First-principles data

We ran GGA-PBE on Fe2CoNi (space group P4/mmm) (-0.75% uniaxial strain along [100]) and found that its calculated band gap E_g is 0.00 eV.
When MgPb2SeTe2 (space group P3m1) (at 3 GPa) is calculated with DFT-LDA, the B_0 is 65 GPa.
When NbBiBa2O6 (space group P4/mmm) is calculated with GGA-PBEsol, the cell length a is 4.279 angstrom, the cell length c is 8.547 angstrom, the crystallographic density D_x is 7.135 g/cc and the ⟨d_NN⟩ is 2.246 angstrom.
When CuAlSiSe4 (space group I-4) (+3% biaxial strain in the (001) plane, other dimensions held) is calculated with PET-OMat-S (machine-learned potential) (remark: without LO-TO splitting), the highest optical phonon frequency at Γ is 380 cm⁻¹.
When AlInO3 (space group R-3) is calculated with MACE-MPA-0 (machine-learned potential) (remark: without LO-TO splitting), the highest optical phonon frequency at Γ is 652 cm⁻¹.
When GaN is calculated with GW (G0W0 from LDA), the calculated band gap E_g is 3.26 eV. In experiments on GaN (P63mc), the band gap is 3.51 eV (wurtzite, 2 K).
We ran PET-MAD-S 1.6 (machine-learned potential) on ordered Ga0.5Al0.5N (space group R3m) (+3% biaxial strain in the (0001) plane, other dimensions held) and found that its E(ε) − E(0) is 29.60 meV atom⁻¹ and its mean in-plane normal stress in the tension-positive convention is 13.64 GPa.
When Sn2S3Se (space group P3m1) is calculated with PBE+D3(BJ), the average volume per atom is 23.3 Å³ per atom.
When HgSrBaAs2 (space group P3m1) is calculated with GGA-PBE (remark: doubtful: it includes the strain energy of another functional's geometry), the enthalpy of formation is -0.77 eV per atom.
We ran r²SCAN on Pd3CoGe2Si2 (space group Pm) (at 6 GPa) and found that its N(E) within ~0.2 eV of E_F is 0.270 states/eV per atom.
We ran GGA-PBE on Sn3SSe2 (space group P-3m1) (remark: without LO-TO splitting) and found that its highest optical phonon frequency at Γ is 191 cm⁻¹.
We ran HSE06@PBE on AlAgSeTe (space group Cc) and found that its calculated band gap E_g is 1.91 eV.